In experiments on Bi1 I1 (C2/m), the volume is 39.31 Å³/atom (diffraction). We ran PBE+D3(BJ) on Bi1 I1 (Fm-3m) and found that its mean atomic volume is 36.6 A^3/atom.
When Al1 In2 N4 Y1 (I4/mmm) (P = 4 GPa) is calculated with MACE-MPA-0+D3(BJ) (machine-learned potential), the mean atomic volume is 12.0 A^3/atom.
As measured, unstrained SrRuO3 (orthorhombic perovskite, Pnma) has a saturation moment per atom of 0.28 μB. When tetragonal SrRuO3 (I4/mcm) (uniaxially strained by +2% along [110]) is calculated with PW91, the total magnetic moment per atom is 0.38 μB per atom.
When Ag1 Au1 Cu2 La4 Se8 (P2) (uniaxially strained by +3% along [010]) is calculated with PBEsol, the longest Cu bond length in the first coordination shell is 2.428 angstrom and the mean strain normal to the load axis is -1.026 %.
When ordered CsNiCl1.5I1.5 (Cm) (uniaxially strained by -1% along [001]) is calculated with PBE, the largest local magnetic moment (spin contribution) is 1.362 Bohr magnetons, the energy difference ΔE with respect to the unstrained lattice is 0.373 meV per atom and the stress along the uniaxial loading direction (positive for tension) is -0.303 GPa.
When MnFeTi4O8 (F-43m) (-2% biaxial strain in the (001) plane) is calculated with SevenNet-0 (machine-learned potential), the mean atomic volume is 11.2 A^3/atom.
We ran r2SCAN on Ba4 O15 Pb1 Sn5 (P4/mmm) (under +4.5% shear between [100] and [001]) and found that its energy difference ΔE with respect to the unstrained lattice is 8.840 meV per atom and its shearing stress (τ) is 4.483 GPa.
When Ge2 Nb1 Si2 W1 (Amm2) is calculated with PBE, the density of electronic states g(E) within roughly 0.4 eV on either side of the Fermi level is 0.296 states/eV per atom.
When Co1 Ni1 Si4 (R-3m) (biaxially strained by -2% in the (0001) plane) is calculated with GFN1-xTB (tight binding), the energy difference ΔE with respect to the unstrained lattice is 6.630 meV per atom and the average in-plane stress (tensile positive) is -3.844 GPa.
We ran rSCAN on Bi2SbSe3 (P-3m1) and found that its calculated band gap is 0.00 eV.
When Ag1 Pt1 (P-6m2) (uniaxially strained by +0.75% along [0001]) is calculated with r2SCAN, the mean atomic volume is 16.2 A^3/atom.
Experimentally, Na (P63/mmc) has a volume of 37.81 Å³/atom (5 K, diffraction). We ran PBEsol on Na (P63/mmc) and found that its mean atomic volume is 36.3 A^3/atom.
When Pb4 Pt1 (Ccce) (at the lattice parameters of PtSn4) is calculated with r2SCAN, the density of electronic states g(E) within roughly 0.2 eV on either side of the Fermi level is 0.332 states/eV per atom.
We ran PET-OMat-S (machine-learned potential) on Al2 Ga4 N3 P3 (Pm) and found that its bulk modulus K is 103 GPa.
When ordered Zr0.2Hf0.8N (Immm) is calculated with PBEsol, the calculated band gap is 0.00 eV.
We ran PET-OMAD-S (machine-learned potential) on Ge2 Sb2 Te5 (Cm) and found that its mean atomic volume is 29.8 A^3/atom.
We ran PBE on Pt4GeSi (P-6m2) and found that its density of electronic states g(E) within roughly 0.2 eV on either side of the Fermi level is 0.446 states/eV per atom.
When Ca1 I2 O2 Zr1 (P4mm) (P = 2 GPa) is calculated with MACE-MPA-0+D3(BJ) (machine-learned potential), the mean atomic volume is 20.8 A^3/atom.
When AuAlGa (F-43m) is calculated with MACE-MPA-0 (machine-learned potential), the bulk modulus K is 87 GPa.
When HfSiO4 (Cmmm) (-1% biaxial strain in the (001) plane) is calculated with PBE, the lowest optical-branch frequency at the BZ center (negative for an imaginary mode) is 140.3 1/cm.
When In2 N1 P1 (P3m1) is calculated with PBE, the lattice parameter a is 3.878 angstrom, the c is 6.446 angstrom, the theoretical density is 5.431 g/cm^3 and the avg. NN distance r_NN is 2.296 angstrom.
We ran LDA on ordered Sn0.25Ge0.25Si0.5O2 (Pmmm) (+2.4% strain along the [010] axis, no transverse cell relaxation) and found that its electron effective mass m* is 0.28 m_0.
When Si2C3 (I-4m2) (+1.2% uniaxial strain along [001]) is calculated with Tersoff (force field), the mean atomic volume is 9.6 A^3/atom.
As measured, WSi2 (I4/mmm) has a volume of 13.48 Å³/atom (diffraction). We ran PET-OMat-S (machine-learned potential) on WSi2 (Fddd) and found that its mean atomic volume is 15.7 A^3/atom.